Simulation summary

* NbRu2Al (space group P4/mmm): PBEsol C13 156.9 GPa, C33 424.4 GPa, C44 107.3 GPa, intraband plasma frequency ω_p (isotropic average) 3.892 eV, free-carrier plasma energy in the ab plane 4.407 eV, ħω_p,c 2.568 eV
* thallium indium sulfide-II (space group R-3m, #166): GW (G0W0@PBE) calculated min. direct gap 1.670 eV [expt.: TlInS2 (layered, C2/c): smallest direct gap = 2.58 eV (10 K, absorption and reflection spectroscopy)]
* rock salt rubidium iodide (space group Fm-3m, #225): PBEsol bulk elastic modulus 11 GPa [expt.: bulk modulus = 11.1 GPa (300 K)]
* AlB2-type yttrium diboride (space group P6/mmm, #191), under biaxial strain of -0.75% in the (10-10) plane: r2SCAN softest optical mode frequency at q = 0 (negative if unstable) 359.1 cm⁻¹, dimensionless electron–phonon coupling λ_el-ph 0.408, conduction-electron mean free path at 300 K 9.981 nm
* Na8SO3 (space group Pm-3m): PBEsol mass per unit volume 2.238 g/cm³, average nearest-neighbor distance 2.490 Å, cell length a 5.808 Å, average distance from O to its 8 nearest neighbors 2.476 Å, average distance from S to its 8 nearest neighbors 2.639 Å
* Al (space group Fm-3m): r2SCAN volume 15.9 Å³/atom [expt.: volume = 16.60 Å³/atom (diffraction)]
* Rb2SiF6 (rubidium fluosilicate) (space group Fm-3m, #225): r2SCAN volume 16.4 Å³/atom
* WHfC2 (space group P-6m2, #187): optB88-vdW near-Fermi-level density of states (DOS, window half-width ≈ 0.2 eV) 0.322 states/eV per atom, Fermi velocity averaged over the Fermi surface 6.958 10⁵ m/s